Calculated properties

Cs2K2Co3O5 (space group P-1)
functional: DFT (r2SCAN)
net moment: 0.0 μB/atom

monoclinic GaHgSb₂Zn (space group P2/m, no. 10), pressure: 4 GPa
functional: DFT (PBE)
lattice constant a: 4.232 Å
lattice constant b: 4.104 Å
lattice constant c: 7.259 Å
density: 7.905 g/cm³
mean distance to the nearest neighbour: 2.799 Å
shortest distance from Ga to its first shell of neighbours: 2.947 Å

delta′-NbN (space group P63/mmc)
functional: DFT (r2SCAN)
density of states within about 0.2 eV of the Fermi level: 0.175 states/eV per atom

trigonal BeCd₃Se₂Te₂ (space group P3m1, no. 156)
functional: DFT (PBE)
density: 5.375 g/cm³
mean distance to the nearest neighbour: 2.601 Å
lattice constant a: 4.334 Å
lattice constant c: 14.42 Å
mean distance from the Be site to its 4 nearest neighbours: 2.564 Å

hexagonal CaCo₁₀Mn (space group P6/mmm, no. 191), in the CaTiCo₁₀ lattice
functional: rev-vdW-DF2
net moment: 1.6 μB/atom

zinc-blende magnesium telluride
functional: DFT (PBE)
volume: 35 Å³/atom
expt.: MgTe (P63mc): volume = 33.00 Å³/atom (diffraction)

monoclinic ordered Zr₀.₆Ti₀.₄O₂ (space group C2/m, no. 12)
functional: DFT-LDA
calculated smallest direct gap: 2.470 eV

gallium(II) sulfide, free-standing 2D crystal, uniaxially strained in-plane by +1.6%, normal to a shortest lattice vector
functional: DFT (r2SCAN)
energy relative to the unstrained cell: 1.729 meV/atom
uniaxial stress, positive in tension: 1.384 N/m

tetragonal As₄Co₂Y₉ (space group P4/mbm, no. 127)
functional: DFT (PBE)
net moment: 0.0 μB/atom

cubic zirconium silicate (space group F4̄3m, no. 216)
functional: rigid-ion Morse (force field)
shear modulus (Hill average): 18.09 GPa
Young's modulus (Hill average): 51.37 GPa
elastic constant C11: 118.1 GPa
elastic constant C12: 100.3 GPa
elastic constant C44: 28.97 GPa
Poisson's ratio (Hill average): 0.419
expt.: ZrSiO4 (phase not stated): Poisson's ratio = 0.25 (298 K); ZrSiO4 (zircon, I41/amd): shear modulus = 108.92 GPa (single crystal, 298 K, Hill average from single-crystal elastic constants, ultrasonic pulse), Young's modulus = 207 GPa (ceramic, sintered, 5-15% porosity)

tetragonal barium disulfide (space group I4/mmm, no. 139)
functional: GW (G0W0@PBE)
calculated band gap: 2.6 eV
expt.: BaS2 (C2/c): band gap = 2.72 eV (nanostructure, diffuse reflectance)

D03 AlCu₃ (space group Fm3̄m, no. 225)
functional: EAM (force field)
bulk modulus: 119 GPa